DFT results

* MgRuSe₂ (space group P-3m1): r²SCAN+rVV10 cell volume per atom 18.2 Å³ per atom
* FeMoO₄ (space group Cmmm): r²SCAN+U cell volume per atom 10.8 Å³ per atom
* Mg₃BN₃ (space group P4/mmm): DFT (r2SCAN) cell volume per atom 10.7 Å³ per atom; vs expt.: Mg3BN3 (P63/mmc): volume = 12.46 Å³/atom (diffraction)
* LiCuFe₂TeS₃ (space group P222₁): DFT (r2SCAN) cell volume per atom 20.7 Å³ per atom
* ReO₂ (space group Fm-3m), no spin: DFT-PBE cell volume per atom 9.8 Å³ per atom; vs expt.: ReO2 (Pbcn): volume = 10.41 Å³/atom (diffraction)
* Cu₂TiBr₆ (space group P-3): DFT (r2SCAN) cell volume per atom 27.2 Å³ per atom
* W₂O₅F (space group P4/mmm): DFT-PBE cell volume per atom 14.3 Å³ per atom
* LaFe₉Si₄ (space group I4/mcm): DFT (r2SCAN) cell volume per atom 13.5 Å³ per atom
* NaMgGaP₂ (space group P3m1): HSEsol cell volume per atom 20.4 Å³ per atom
* Mn5O8 (space group R-3m): r²SCAN+U cell volume per atom 13.9 Å³ per atom; vs expt.: Mn5O8 (C2/m): volume = 10.42 Å³/atom (diffraction)
* r-BS: DFT (r2SCAN) cell volume per atom 14.5 Å³ per atom
* NaCl-type MgTe: hybrid DFT (HSE06) cell volume per atom 26.1 Å³ per atom; vs expt.: MgTe (P63mc): volume = 33.00 Å³/atom (diffraction)
* BaPd₂Si₂ (space group I4/mmm): DFT (r2SCAN) cell volume per atom 21.7 Å³ per atom
* CsFeCrF7 (space group P21): r²SCAN+rVV10 cell volume per atom 14.5 Å³ per atom
* Ho₂Pd₂Cd (space group P4/mbm): DFT (r2SCAN) cell volume per atom 21.5 Å³ per atom
* CaAuI (space group P4/nmm): vdW-DF-cx cell volume per atom 27.4 Å³ per atom
* N2S3O·H2O (space group P1): r²SCAN+D4 cell volume per atom 14.4 Å³ per atom
* RhUTe (space group I4/mmm): DFT-PBE cell volume per atom 23.2 Å³ per atom
* LaNb2VO6 (space group Amm2): DFT (r2SCAN) cell volume per atom 13.0 Å³ per atom
* SrMn₄O₅ (space group C2/c): r²SCAN+U cell volume per atom 14.7 Å³ per atom
* Li3YI6 (space group C2): r²SCAN+rVV10 cell volume per atom 32.9 Å³ per atom
* Mn₃CuC (space group Pm-3m): DFT-PBE cell volume per atom 11.6 Å³ per atom
* ZrCoAl (space group Cmcm): DFT (r2SCAN) cell volume per atom 15.5 Å³ per atom
* Lu₃Zn₂P₃S₂ (space group R3m): r²SCAN+rVV10 cell volume per atom 20.5 Å³ per atom